How well do first-principles methods describe NaAg3O2 (Ibam)?

Volume: calculated: HSE06 16.29 Å³/atom; PBE 16.58 Å³/atom; the RPA on the volume (on PBEsol's orbitals) 16.01 Å³/atom; r2SCAN+rVV10 15.53 Å³/atom; r2SCAN 15.85 Å³/atom | expt.: 16.00 Å³/atom (diffraction)